PET-OMat-S (machine-learned potential) gives bcc Ba (at 4.5 gigapascals) a volume of 46.2 Å³ per atom. In experiments on Ba (Im-3m) at ambient pressure, the volume is 63.44 Å³/atom (300 K, diffraction). r2SCAN gives wurtzite Si0.5Ge0.5 (No. 186) (+3.6% (0001) biaxial strain) a volume of 22.7 Å³ per atom. LDA gives LiAlSi (No. 216) a volume of 16.8 Å³ per atom. In the lab, it shows a volume of 17.38 Å³/atom (diffraction). PBE gives Ba3Al3Si2GeH3 (No. 146) a volume of 21.4 Å³ per atom. PBE predicts that pyrite-type RuTe2 has a volume of 22.3 Å³ per atom. In the lab, it shows a volume of 21.75 Å³/atom (diffraction). r2SCAN gives rhombohedral NaN3 a volume of 14.2 Å³ per atom. MACE-MPA-0+D3(BJ) (machine-learned potential) predicts that 2H-SnS2 (P-3m1) (+1.6% biaxial strain in the (0001) plane) has a volume of 22.7 Å³ per atom. GFN1-xTB (tight binding) predicts that wurtzite InN (P63mc) (+3.6% biaxial strain in the (0001) plane) has a volume of 18.2 Å³ per atom. In experiments on unstrained InN (P63mc), the volume is 15.39 Å³/atom (diffraction). PBE+D3(BJ) predicts that ordered AlP0.5Sb0.5 (No. 156) (-1.5% (0001) biaxial strain) has a volume of 23.8 Å³ per atom. LDA+U predicts that wurtzite ZnO has a volume of 11.5 Å³ per atom. As measured, it has a volume of 11.90 Å³/atom (298 K, diffraction). PET-OMAD-S (machine-learned potential) gives CaBe2N2 (I4/mcm) a volume of 10.3 Å³ per atom. Measurements on it find a volume of 10.64 Å³/atom (diffraction). PBEsol gives NiB (Cmcm) (+3% biaxial strain in the (001) plane) a volume of 8.1 Å³ per atom. Experimentally, unstrained NiB (Cmcm) has a volume of 8.02 Å³/atom (diffraction). r2SCAN predicts that ordered LiI0.75Cl0.25 (No. 221) has a volume of 25.0 Å³ per atom. PBE predicts that rutile-type RuO2 (under uniaxial strain of -0.5% in the [110] direction) has a volume of 10.6 Å³ per atom. As measured, unstrained RuO2 (P42/mnm) has a volume of 10.45 Å³/atom (diffraction). PBE predicts that TaRuAgAl (I-4m2) has a volume of 16.0 Å³ per atom. vdW-DF-cx gives fcc Au (at 6 gigapascals) a volume of 16.9 Å³ per atom. In the lab, Au (Fm-3m) at ambient pressure shows a volume of 16.96 Å³/atom (diffraction). WC gives zinc-blende BP (F-43m) (+1.5% uniaxial strain along [111]) a volume of 11.9 Å³ per atom. Experiment gives unstrained BP (F-43m) a volume of 11.68 Å³/atom (diffraction). MS2 gives rock-salt KBr a volume of 35.9 Å³ per atom. Experiment gives KBr (Fm-3m) a volume of 35.69 Å³/atom (diffraction). PET-OMAD-S (machine-learned potential) predicts that Ti2NbAl5 (No. 123) has a volume of 15.8 Å³ per atom. MEAM (force field) gives hcp Mg (No. 194) (-1.5% (0001) biaxial strain) a volume of 22.7 Å³ per atom. When unstrained Mg (P63/mmc) is measured, the volume is 23.79 Å³/atom (diffraction). PBEsol gives tetragonal PdO (P42/mmc) (at 5 GPa) a volume of 12.0 Å³ per atom. In experiments on PdO (P42/mmc) at ambient pressure, the volume is 12.23 Å³/atom (diffraction). PBE+D4 gives CaCd2P2 (No. 164) (+1.2% (0001) biaxial strain) a volume of 22.5 Å³ per atom. When unstrained CaCd2P2 (P-3m1) is measured, the volume is 22.28 Å³/atom (diffraction). PBE predicts that β-MgPd3 (No. 221) has a volume of 15.9 Å³ per atom. PET-OMat-S (machine-learned potential) predicts that KYO2 (R-3m) has a volume of 16.4 Å³ per atom.